At the PBE+U level, Y2Zn2MnO7 [P-421m] shows a net magnetic moment μ of 0.25 μ_B/atom.
At the DFT-PBE level, ZrFe6Ga6 [Immm] shows a net magnetic moment μ of 0.84 μ_B/atom.
According to DFT-r2SCAN, CoRhAs [P-62m] (external pressure of 2 GPa) has a net magnetic moment μ of 0.44 μ_B/atom.
At the DFT-PBE level, RhCo6Ni5 [P3m1] (-0.8% strain applied along the [0001] axis) shows a net magnetic moment μ of 1.18 μ_B/atom.
Experiment gives TiCo2Al (Heusler) a saturation moment per atom of 0.185 μB. At the DFT-PBEsol level, TiCo2Al [P4/mmm] shows a net magnetic moment μ of 0.17 μ_B/atom.
According to DFT-r2SCAN, NbCrN2 [P4/mmm] (-3% uniaxial strain along [100]) has a net magnetic moment μ of 0.63 μ_B/atom.
At the SCAN level, SrCoNO2 [P4/mmm] shows a net magnetic moment μ of 0.07 μ_B/atom.
As measured, CrCl3 (R-3) has a saturation moment per atom of 0.72 μB (in a saturating field, magnetometry). According to DFT-r2SCAN, rhombohedral chromium trichloride [R-3] has a net magnetic moment μ of 0.00 μ_B/atom.
In the lab, Pt3Fe (disordered fcc, Fm-3m) shows a saturation moment per atom of 1 μB (disordered by cold working, low temperature). At the DFT (LDA) level, L12 Pt3Fe [Pm-3m] (remark: not the ground state) shows a net magnetic moment μ of 1.01 μ_B/atom.
At the DFT-PBEsol level, MoOS [F-43m] shows a net magnetic moment μ of 0.67 μ_B/atom.
According to DFT-PBE, LaPdFeGe2 [F222] (-1.6% biaxial strain parallel to (001)) has a net magnetic moment μ of 0.00 μ_B/atom.
Experimentally, unstrained Fe0.5Ni0.5 (alloy, Fm-3m) has a saturation moment per atom of 1.65 μB (magnetisation). At the DFT-PBE level, NiFe [P4/mmm] (+4.5% shear strain between [001] and [110]) shows a net magnetic moment μ of 1.55 μ_B/atom.
According to DFT-r2SCAN, KLi2MnO3 [Cmcm] has a net magnetic moment μ of 0.00 μ_B/atom.
At the LAK level, Sc2VS4Cl2 [I4/mmm] shows a net magnetic moment μ of 0.11 μ_B/atom.
According to DFT-r2SCAN, CsRb2Fe2F9 [P63/mmc] has a net magnetic moment μ of 0.71 μ_B/atom.
According to SCAN, alpha-manganese(II) telluride (+1.6% biaxial strain parallel to (0001)) has a net magnetic moment μ of 0.00 μ_B/atom.